Computed values

Al2TeSe (R3m)
functional: PBE+D3(BJ)
volume per atom: 27.4 A^3/atom

Ge3Si5 (Cm), -1.5% biaxial strain in the (100) plane
functional: DFT-PBEsol
computed lowest direct band-gap energy E_dir: 0.485 eV

cesium bismuth niobium oxide CsBiNb2O7 (P4/mmm, tetragonal)
functional: DFT (r2SCAN)
formation energy: -2.47 eV per atom

In2Cu (Fm-3m), +1.6% uniaxial strain along [001], other dimensions held
functional: PET-OMat-S (machine-learned potential)
remark: without LO-TO splitting
highest-frequency Γ mode without LO–TO splitting: 137 1/cm

molybdenum rhenium sulfide MoReS4, 2D sheet, at the lattice parameters of MoReSe4
functional: PW91
work function: 4.47 eV

Ge2As2STe4 (Cm)
functional: HSE06@PBE
remark: doubtful: the step to a band edge, which was taken from another method's bands, may not hold here
computed bandgap energy: 0.34 eV

Si3N2P2 (P21/m, monoclinic), at the lattice parameters of Ge3N2P2
functional: PET-OMat-S (machine-learned potential)
min. optical phonon freq. at Γ (imag. as negative): 100.4 1/cm

B2NP (P3m1, trigonal)
functional: DFT-PBE
elastic tensor component C13: 55.85 GPa
elastic tensor component C33: 642.1 GPa
elastic tensor component C44: 166.1 GPa
VRH Poisson's ratio: 0.165
HV (empirical estimate): 27.80 GPa
isotropic aggregate VP: 12.13 km/s

8H-ZnS (P63mc)
functional: DFT (r2SCAN)
volume per atom: 19.6 A^3/atom
observed: volume = 19.71 Å³/atom (8-layer polytype, diffraction)

Ge5Si7 (P3m1, trigonal), ε_[1-100] = -2%, uniaxial
functional: DFT (LDA)
computed bandgap energy: 0.00 eV

Hf2ZrS6, sheet
functional: HSEsol
valence band maximum below the vacuum level: 6.93 eV

W3MoS2Se6 (P3m1, trigonal)
functional: rev-vdW-DF2
volume per atom: 20.3 A^3/atom